r2SCAN run on YAgO2 [P63/mmc, No. 194] finished: V/N = 16.5 Å³ per atom
PBEsol run on Mo2CrNiN [P4/mmm, No. 123] finished: min. optical phonon freq. at Γ (imag. as negative) = -113.2 cm⁻¹
r2SCAN+D4 run on C2N2Se3 [Pnma, No. 62], at a pressure of 1 GPa finished: V/N = 19.9 Å³ per atom [expt.: C2N2Se3 (Pnma) at ambient pressure: volume 21.99 Å³/atom (diffraction)]
r2SCAN+rVV10 run on PtCo5 [P-62m, No. 189] finished: electronic DOS in a window of about ±0.2 eV centered on the Fermi energy = 0.756 states/eV per atom, near-EF spin polarization = -64.13 %, largest local magnetic moment (spin contribution) = 1.940 μ_B, μ_orb of the most magnetic element = 0.085 μ_B
MACE-MPA-0 (machine-learned potential) run on NbCo4Al3 [I4/mmm, No. 139], -1% (001) biaxial strain finished: strain energy = 1.125 meV per atom, mean in-plane stress σ∥ (positive = tensile) = -1.420 GPa
HSE06 run on boron phosphide [P63/mmc, No. 194], (0001) biaxial strain, ε∥ = +1.5%, ε⊥ = 0 finished: me* = 0.45 m0 [expt.: unstrained BP (zincblende, F-43m): electron mass 0.67 m_e (300 K)]
PET-OMat-S (machine-learned potential) run on B4P2AsSb [P3m1, No. 156] finished: Voigt–Reuss–Hill shear modulus = 113.8 GPa, VRH Young's modulus = 264.3 GPa, C11 = 286.3 GPa, C12 = 61.00 GPa, C13 = 32.03 GPa, C33 = 349.6 GPa
PET-OMat-S (machine-learned potential) run on mu-Nb7Co6, uniaxially strained by +0.5% along [11-20] finished: V/N = 14.5 Å³ per atom
HSE06 run on Ta5Mn4Ni [P4/mmm, No. 123], +2% (001) biaxial strain finished: V/N = 14.5 Å³ per atom
PBEsol run on Fe6GaGe [P-6m2, No. 187], -1% (0001) biaxial strain finished: 589 nm reflectivity = 60.61 %, index of refraction n for 589 nm light = 3.050, imaginary part of the refractive index at 589 nm = 3.817, index of refraction n for 193 nm light = 1.861, imaginary part of the refractive index at 193 nm = 2.231
HSE06+D3(BJ) run on CS14 [R-3m, No. 166], at a pressure of 3 GPa finished: calculated energy gap = 3.22 eV
PBEsol run on ScGaGe [Cmcm] finished: ΔEf = -0.60 eV per atom
HSE06 run on Ti2GaC [R3m, No. 160] finished: Debye temperature from elastic constants = 652.0 K
r2SCAN run on wurtzite gallium arsenide, +3% (11-20) biaxial strain finished: me* = 0.03 m0 [expt.: unstrained GaAs (phase not stated): electron mass 0.067 m_e (zone centre)]
r2SCAN run on Na2MnSnSe4 [I-4, No. 82], uniaxially strained by +1.2% along [001] finished: magnetic moment = 0.00 μB per atom
PBEsol run on CsRb2I3Br6 [C2/m] finished: me* = 0.72 m0
LDA run on Mg2Zn2SiGeO8 [Cm, No. 8], at a pressure of 16 GPa finished: calculated energy gap = 2.31 eV
TPSS run on lithium disulfide [P63/mmc, No. 194], (0001) biaxial strain, ε∥ = +4.5%, ε⊥ = 0 finished: me* = 0.62 m0
LDA run on tungsten disilicide [Pnma, No. 62] finished: V/N = 13.8 Å³ per atom [expt.: WSi2 (I4/mmm): volume 13.48 Å³/atom (diffraction)]
r2SCAN+D4 run on Cu2Ag7 [P-31m], at 3 GPa finished: electronic DOS in a window of about ±0.2 eV centered on the Fermi energy = 0.225 states/eV per atom
PET-OMat-S (machine-learned potential) run on tin selenide [I4/m, No. 87], +1.6% (001) biaxial strain finished: strain energy = 0.790 meV per atom, mean in-plane stress σ∥ (positive = tensile) = 0.214 GPa
PBEsol+SOC run on UCo4Sn [F-43m], +1.5% uniaxial strain along [111] finished: V/N = 13.5 Å³ per atom
r2SCAN run on TaPd7 [Fm-3m] finished: V/N = 15.1 Å³ per atom
rSCAN run on CrRu [Pm-3m] finished: electronic DOS in a window of about ±0.2 eV centered on the Fermi energy = 1.362 states/eV per atom, average electron speed at the Fermi level = 2.723 10⁵ m/s, near-EF spin polarization = 87.41 %, largest local magnetic moment (spin contribution) = 2.429 μ_B